cubic BaZrO3 (Pm-3m) | PBEsol | ρ$_{calc}$: 6.290 g/cc | ⟨d$_{NN}$⟩: 2.263 Å | cell parameter a: 4.180 Å | avg. NN distance at the Zr site (6 neighbors): 2.090 Å [experiment: density 6.24 g/cm³ (cubic perovskite), a = 4.18 Å (perovskite)]
rhombohedral IMg$_{2}$Sb (R3m, rhombohedral) | SevenNet-l3i5+D3(BJ) (machine-learned potential) | average volume per atom: 33.3 Å³/atom
Fe2Au3 (I4/mmm) | PBE | average volume per atom: 15.8 Å³/atom
tetragonal Mo$_{3}$P (I$\bar{4}$2m, tetragonal), biaxially strained by +1% in the (001) plane | PBE | average volume per atom: 14.8 Å³/atom [experiment: unstrained Mo3P (I-42m): volume 14.46 Å³/atom (173 K, diffraction)]
ZrTiSi4 (F222), +1.6% biaxial strain in the (010) plane | r2SCAN | calculated band gap: 0.00 eV
dhcp Co (P6$_{3}$/mmc, hexagonal) | PBE+SOC | magnetization M: 1.59 μB/atom [experiment: Co (phase not stated): saturation moment per atom 1.72 μB (at absolute zero)]
monoclinic O$_{8}$Si$_{3}$Sn (C2, monoclinic), biaxially strained by -1.2% in the (001) plane | revPBE+D3(BJ) | average electron effective mass: 0.80 m₀
orthorhombic HfN$_{2}$Ti (Pmmn, orthorhombic), biaxially strained by -3% in the (001) plane | PBE | density of states within about 0.2 eV of the Fermi energy: 0.355 states/eV per atom | energy difference ΔE with respect to the unstrained lattice: 34.20 meV atom⁻¹ | average of the two in-plane principal stresses (tension taken as positive): -17.49 GPa
monoclinic Al$_{5}$GaN$_{6}$ (Pm, monoclinic) | PBEsol | incompressibility: 200 GPa
Ti2CSn MAX phase (P63/mmc), +1.5% shear strain between [11-20] and [1-100] | PBE (remark: doubtful: the k-mesh, or the interpolation on it, may be too coarse) | density of states within about 0.2 eV of the Fermi energy: 0.486 states/eV per atom
ScSbO3 (R3m) | r2SCAN | ρ$_{calc}$: 4.800 g/cc | ⟨d$_{NN}$⟩: 2.013 Å | cell parameter a: 5.867 Å | c-axis length: 7.476 Å | avg. NN distance at the Sb site (6 neighbors): 2.552 Å
trigonal Fe$_{4}$HfTa (P$\bar{3}$m1, trigonal) | PBE | E$_{f}$: -0.26 eV atom⁻¹
MnCoAl2 (P4/mmm) | r2SCAN | magnetization M: 0.62 μB/atom
Y6InAlN8 (C2/m) | PET-MAD-S 1.6+D3(BJ) (machine-learned potential) | incompressibility: 164 GPa
Cd2ZnTe3 (Cc) | bond-order (force field) | ΔE relative to the Imm2 configuration: 0.533 meV atom⁻¹
antiperovskite CTlY$_{3}$ | WC | average volume per atom: 23.1 Å³/atom
monoclinic Se$_{2}$Te$_{2}$Zr$_{5}$ (C2/m, monoclinic), biaxially strained by +1% in the (100) plane | PBE | density of states within about 0.2 eV of the Fermi energy: 0.623 states/eV per atom | energy difference ΔE with respect to the unstrained lattice: 1.561 meV atom⁻¹ | average of the two in-plane principal stresses (tension taken as positive): 1.009 GPa
monoclinic Ge$_{3}$N$_{8}$Si$_{3}$ (Pm, monoclinic) | HSE06 | calculated band gap: 5.01 eV
Nb | GFN1-xTB (tight binding) | Hill shear modulus: 35.32 GPa | VRH Young's modulus: 94.83 GPa | stiffness matrix element C11: 141.5 GPa | stiffness matrix element C12: 79.77 GPa | stiffness matrix element C44: 38.63 GPa | Hill-averaged Poisson ratio: 0.343 [experiment: shear modulus 37.5 GPa (bcc), Young's modulus 105 GPa (293 K, isotropic aggregate), C11 246.5 GPa (bcc, single crystal, 300 K), C12 135 GPa (single crystal, 300 K), C44 28 GPa (bcc, single crystal, ultrasonic), Poisson's ratio 0.38 (bcc, 293 K)]
NbSe$_{4}$W, 2D sheet, +1.5% in-plane biaxial strain | r2SCAN | density of states within about 0.2 eV of the Fermi energy: 0.478 states/eV per atom
Mn2AsBr (P3m1) | LDA (remark: doubtful: it relaxed to a cell whose proportions differ from the given one's by over 8%) | average volume per atom: 17.6 Å³/atom
HfSe$_{4}$Zr, 2D sheet | PBE | electron affinity χ: 5.08 eV
monoclinic As$_{2}$BaNi$_{2}$ (C2/m, monoclinic), biaxially strained by +1% in the (001) plane | LDA | density of states within about 0.2 eV of the Fermi energy: 0.763 states/eV per atom
trigonal AlAsGaN (P3m1, trigonal), biaxially strained by -3% in the (0001) plane | LAK (remark: doubtful: it includes the strain energy of another functional's geometry) | energy difference ΔE with respect to the unstrained lattice: 37.99 meV atom⁻¹
Zr3WGe3Si5 (P2) | PET-OMAD-S (machine-learned potential) | Hill shear modulus: 94.60 GPa | VRH Young's modulus: 230.6 GPa | Hill-averaged Poisson ratio: 0.219 | v$_{L}$ (polycrystal): 6.090 km/s | S-wave velocity of the polycrystalline material: 3.653 km/s | elastic Debye temperature θ$_{D}$: 478.2 K
wurtzite HgS, initial structure: wurtzite | LDA | elastic Debye temperature θ$_{D}$: 169.3 K [experiment: HgS (phase not stated): Debye temperature 152 K (calorimetric, extrapolated to 0 K)]
orthorhombic AsNbPTa (Imm2, orthorhombic) | vdW-DF (remark: doubtful: the average over energy may be far from the value at the Fermi level itself, and can even change the other way) | density of states within about 0.2 eV of the Fermi energy: 0.165 states/eV per atom
rhombohedral Bi$_{2}$CaZr (R$\bar{3}$m, rhombohedral) | BLYP | E$_{f}$: -0.62 eV atom⁻¹
InGaSeTe (R3m), -1.5% biaxial strain in the (0001) plane | HSE06@PBE | calculated band gap: 1.12 eV
orthorhombic CrF$_{5}$In (Immm, orthorhombic) | LAK | magnetization M: 0.57 μB/atom
tetragonal O$_{6}$Pb$_{2}$TiZr (P4mm, tetragonal) | r2SCAN | average volume per atom: 13.8 Å³/atom
trigonal AlGa$_{3}$N$_{4}$ (P3m1, trigonal), biaxially strained by +1% in the (0001) plane | PET-MAD-S 1.6 (machine-learned potential) | average volume per atom: 11.3 Å³/atom